RbBaF3 (Pnma), element: F, temperature: 800, vacancies: 0 / PET-MAD, by classical dynamics / activation energy for F diffusion in the perfect crystal from MD with a universal potential 0.54 eV
calcite-type scandium borate (R-3c) / evGW0 / computed Eg 8.18 eV
1T-platinum diselenide / HSE06 / computed min. direct gap 0.87 eV
Tl displaced from its lattice site in InSb at −0.9% strain / PBEsol Born-Oppenheimer dynamics / threshold energy for atomic displacement 5.57 eV
LiMgF3(01-12) (R3c) / r2SCAN / surface energy 0.89 J m-2
delafossite CuAlO2 (R-3m) / r2SCAN+rVV10 / mass per unit volume 5.18 g/cm3 / decomposition energy (negative if stable) -23 meV/atom / cohesive energy per atom 5.72 eV/atom [observed: density = 5.104 g/cm³ (rhombohedral, X-ray)]
Ca2PdPt (Fm-3m) / PBE / mass per unit volume 7.34 g/cm3 / decomposition energy (negative if stable) 13 meV/atom / cohesive energy per atom 4.05 eV/atom / D(EF) 0.25 per eV per atom
Y5Pb3 (P63/mcm) / PBE / formation energy -0.60 eV/atom [observed: formation enthalpy = -518.4 kJ/mol (high-temperature direct synthesis calorimetry)]
H in Pd containing 10 ppm of vacancies at 140 °C and +0.8 GPa / PBE (remark: positive pressure is hydrostatic tension) / migration energy 0.244 eV / binding energy at the trapping site 0.147 eV
Na2Al2Si3O10 (P-1) / r2SCAN / atomic volume 10.3 Å^3/atom [observed: Na2Al2Si3O10 (C2): volume = 12.96 Å³/atom (diffraction)]
rock-salt neptunium antimonide / r2SCAN / largest atomic magnetic moment 3.80 μ_B / abs(P(EF)) 56 % [observed: ordered moment = 2.5 μB (polycrystal, for Np)]
K2ZrAs2 (P-3m1) / BEEF-vdW / magnetic moment per atom 0.00 μB per atom
Gd3Sc3Pd2Pt (P-62m) / r2SCAN / largest atomic magnetic moment 7.20 μ_B / magnetization 1.35 T / abs(P(EF)) 35 % / energy advantage of parallel spin alignment over the best alternative arrangement 24 meV per magnetic atom
YLF (I41/a) / rVV10 / magnetic moment per atom 0.00 μB per atom
ThAl2(10-11) (P6/mmm) / r2SCAN+rVV10 / surface energy 1.50 J m-2
blue gold (AuIn2), (110) facet / r2SCAN+rVV10 / workfunction 4.42 eV